DFT results

KLi2Sc3S6 (space group C2/m)
functional: r²SCAN
volume per atom: 20.3 Å³ per atom

Pr2GeO4(CN2) (space group P-1)
functional: r²SCAN
volume per atom: 14.1 Å³ per atom

Mn2CrVSe6 (space group R3)
functional: r²SCAN
volume per atom: 20.6 Å³ per atom

Cu3Mn2O8 (space group P-1)
functional: r2SCAN+U
volume per atom: 11.6 Å³ per atom

YScRh (space group Pnma)
functional: r²SCAN
volume per atom: 22.1 Å³ per atom

rhombohedral Mg₁₇Y₂ (space group R3̄m)
functional: r²SCAN
volume per atom: 23.9 Å³ per atom

monoclinic ZnFeO₅P (space group Cc)
functional: r2SCAN+U
volume per atom: 11.6 Å³ per atom

monoclinic Rb₂Zn(SO₄)₂·6H₂O (space group P2₁/c)
functional: r²SCAN
volume per atom: 10.9 Å³ per atom
lab value: volume = 11.05 Å³/atom (293 K, diffraction)

tetragonal IrRu₂Hf₃ (space group P4/mmm)
functional: r²SCAN
volume per atom: 17.0 Å³ per atom

NiSbTe3 (space group C2/m)
functional: r2SCAN+rVV10
volume per atom: 26.7 Å³ per atom

tetragonal Ru₅Mg₂GeSi₂ (space group P4/mbm)
functional: r²SCAN
volume per atom: 14.5 Å³ per atom

orthorhombic Ir₂V₃Ta₃ (space group Pmm2)
functional: r²SCAN
volume per atom: 15.3 Å³ per atom